Calculated properties

barium tellurate in Pbcn was studied in r²SCAN, where its formation energy per atom equals -1.97 eV per atom.

Y3As2Te in Immm was studied in r²SCAN, where its formation energy per atom equals -1.77 eV per atom.

CuGa3As2Te2 in C2 was studied in r2SCAN+rVV10, where its formation energy per atom equals -0.34 eV per atom.

Within r²SCAN, LaAg2Al3 in P6/mmm is found to have a formation energy per atom of -0.41 eV per atom.

CuNbTe2 in P2_1/m was studied in r²SCAN, where its formation energy per atom equals -0.40 eV per atom.

Within HSE06+D3, ZnGaSbTe in R3m is found to have a formation energy per atom of -0.33 eV per atom.

Na5Pd2Tl5 in R-3m was studied in r²SCAN, where its formation energy per atom equals -0.19 eV per atom.

Within r²SCAN, GdCu2In in Fm-3m is found to have a formation energy per atom of -0.32 eV per atom.

MgZn2Se3 in Imm2 was studied in r²SCAN, where its formation energy per atom equals -1.04 eV per atom.

NaSnP in P6_3mc was studied in HSE06+D3, where its formation energy per atom equals -0.38 eV per atom.

In the lab, TiS2 (P-3m1) shows a formation enthalpy of -407 kJ/mol (powder, thermochemical tables of Kubaschewski et al.). Within vdW-DF3-opt2, 1T-titanium(IV) sulfide is found to have a formation energy per atom of -1.40 eV per atom.

Experimentally, V2O5 (Pmmn) has a formation enthalpy of -1551 kJ/mol (powder, 298 K, standard enthalpy quoted from the CRC Handbook). Within r2SCAN+D4, V2O5 in C2/m is found to have a formation energy per atom of -2.50 eV per atom.